DFT results

When CrSi2O5 [Imma] is calculated with r²SCAN+U, the ΔHf is -2.8 eV atom⁻¹.

Experiment gives SnFeAg2S4 (I-42m) a formation enthalpy of -330.2 kJ/mol (298 K, solid-state EMF). We ran HSE on stannite-type SnFeAg2S4 and found that its ΔHf is -0.5 eV atom⁻¹.

When Tb2Sr3Si3O12 [Pnma] is calculated with r²SCAN (remark: 4f moments left out), the magnetization M is 0.0 μ_B/atom.

When lutetium(III) telluride [Fddd] is calculated with HSE, the theoretical band-gap energy is 1.1 eV.

When SnZr6Sb [Pm-3] is calculated with r²SCAN, the mean atomic volume is 22 Å^3/atom.

We ran r²SCAN on YCaLiF6 [P3] and found that its magnetization M is 0.0 μ_B/atom.

We ran r²SCAN on Pd2EuAs2 [I4/mmm] and found that its ΔHf is -0.9 eV atom⁻¹.

We ran DFT-LDA on MgCu2O4 [P-1] and found that its ΔHf is -1.3 eV atom⁻¹.

We ran HSE on Zn3MoN4 [Pmn21] and found that its theoretical band-gap energy is 3.3 eV.

We ran r²SCAN on calcium fluorosilicate [P312] and found that its mean atomic volume is 13 Å^3/atom.

When RhCo2Cl6 [Pnnm] is calculated with r²SCANh, the electronic band gap (r2SCANh hybrid meta-GGA) is 1.41 eV.

When FrAtBr [P4mm] is calculated with r²SCAN, the magnetization M is 0.0 μ_B/atom.